Computed values

Compound	Space group	Case	expt.	Theory	Computed Eg (direct) [eV]
tetragonal Na2TeO4	I4/mmm	-	-	DFT (LDA)	2.006
hexagonal GaInAg2O4	P-6m2	-	-	DFT-PBEsol	1.117
tetragonal In2CuAgTe4	I-4	pressure: 4 GPa	-	MS2	0.496
monoclinic NbBiBa2O6	C2/m	-	NbBiBa2O6 (double perovskite, R-3): smallest direct gap 3.24 eV (film, UV-vis transmission and reflection)	DD-RSH-CAM	3.772